Crystal	Space group	System	experimental value	Functional	Remark	Result
monoclinic AgAuS4	P2/c, No. 13	-	-	SCAN	-	theoretical smallest direct gap 1.242 eV
monoclinic InAgMgTe3	Cm, No. 8	on the lattice of MgAgGaTe3	-	GW (G₀W₀@r²SCAN)	-	theoretical band gap 1.53 eV
Ba2AuN	R-3m	-	-	MACE-MPA-0 (machine-learned potential)	-	elastic constant C44 19.10 GPa; Poisson's ratio (Hill average) 0.314; longitudinal speed of sound in a polycrystal 2.861 km/s; transverse speed of sound in a polycrystal 1.490 km/s; elastic Debye temperature 161.6 K
delafossite CuAlO2	R-3m	-2% uniaxial strain along [0001]	-	rigid-ion Morse (force field)	-	energy relative to the unstrained cell 9.915 meV/atom; uniaxial stress, positive in tension -16.60 GPa
monoclinic Hg5SnS6	P2/m, No. 10	-	-	DFT-PBEsol	-	formation energy -0.16 eV per atom
Ni2AuAgSn4	P2/m	-	-	DFT (LDA)	-	formation energy -0.25 eV per atom
rhombohedral Hf2MgC	R3m, No. 160	-	-	DFT-PBEsol	-	elastic constant C13 35.91 GPa; elastic constant C33 178.4 GPa; elastic constant C44 11.27 GPa; Poisson's ratio (Hill average) 0.352
MgHgSi2As4	Fmm2	-	-	DFT (LDA)	doubtful: it includes the strain energy of another functional's geometry	energy relative to the I-4 order 81.27 meV/atom
orthorhombic RuTa5	Cmmm, No. 65	-	-	MACE-MPA-0 (machine-learned potential)	without LO-TO splitting	highest zone-center phonon 170 cm⁻¹
triclinic BiPbAsS5	P-1, No. 2	-	-	DFT-PBEsol	-	bulk modulus 25 GPa
tetragonal NbTiN2	P4/mmm, No. 123	-1.6% biaxial strain in the (001) plane	-	DFT (LDA)	-	volume 9.6 Å³ per atom
rhombohedral GaS (gallium(II) sulfide)	R-3m, No. 166	-1% biaxial strain in the (10-10) plane	GaS (3-layer polytype, R-3m): band gap = 2.55 eV (film, room-temperature photoluminescence)	MN12-SX	-	theoretical smallest direct gap 2.698 eV